DFT results

Compound; Symmetry; Case; Method; Remark; Result; observed
ordered BeSe0.75S0.25; No. 215; ε_biax = -3% in the (111) plane, all other strains zero; GLLB-SC; -; calculated smallest direct gap 3.805 eV; -
ordered Ga0.5Al0.5N; No. 156; (0001) plane strained biaxially by +0.75%; TPSS; -; calculated smallest direct gap 2.598 eV; -
HfSi; No. 65; -; PBE; -; "density of states within about 0.2 eV of the Fermi level 0.470 states/eV per atom; mean Fermi velocity 4.969 10⁵ m/s"; -
LuGa2AlS6; R3; -; LDA; -; calculated smallest direct gap 1.175 eV; -
Ni2Co5Fe7; No. 10; +2% uniaxial deformation along [001]; EAM (force field); -; "energy relative to the unstrained cell 1.034 meV/atom; uniaxial stress, positive in tension 1.467 GPa"; -
delta-WN; No. 187; (0001) plane strained biaxially by -0.75%; LDA; -; volume 10 Å³/atom; unstrained WN (P-6m2): volume = 10.23 Å³/atom (diffraction)
ordered Zn0.5Cd0.5Te; No. 115; -; PBE+D3(BJ); -; volume 31 Å³/atom; -
ZrMg2GeO6; No. 146; -; LDA; -; calculated smallest direct gap 3.985 eV; -
RuZrSi; No. 189; -; TPSS; doubtful: it includes the strain energy of another functional's geometry; formation energy -1.0 eV/atom; -
R8 Ge; No. 148; (0001) plane strained biaxially by +1.6%; PBE; -; volume 22 Å³/atom; unstrained Ge (Fd-3m): volume = 22.64 Å³/atom (298 K, diffraction)
Bi2Pt2YK; No. 25; -; revPBE; -; density of states within about 0.2 eV of the Fermi level 0.300 states/eV per atom; -
Sn3HfO8; No. 121; at p = 2.5 GPa; HSE06@PBE; -; calculated band gap 3.5 eV; -